Calculated properties

hexagonal Sn6Mn6Y [P6/mmm, No. 191], uniaxial [0001] strain of +2.4%
functional: WC
mean density of states in a window of roughly ±0.4 eV centred on EF: 0.609 states/eV per atom
spin polarisation near the Fermi level: -17.34 %
max. atomic spin moment ms: 2.430 μ_B
expt.: unstrained Sn6Mn6Y (P6/mmm): ordered moment = 2.26 μB (single crystal, for Mn, 3 K, saturation magnetization per Mn)

wurtzite SiGe [P63mc]
functional: GFN1-xTB (tight binding)
volume per atom: 23.2 A^3/atom

orthorhombic Al3Co2La [Cmcm, No. 63]
functional: GGA-PBE
theoretical gap between occupied and unoccupied bands at the sampled k-points (may overestimate the band gap, reported as 0 below 0.1 eV): 0.00 eV

InTe [R3m]
functional: r²SCAN
remark: doubtful: it includes the strain energy of another functional's geometry
formation enthalpy: -0.47 eV atom⁻¹
expt.: InTe (I4/mcm): formation enthalpy = -0.373 eV/atom (298 K)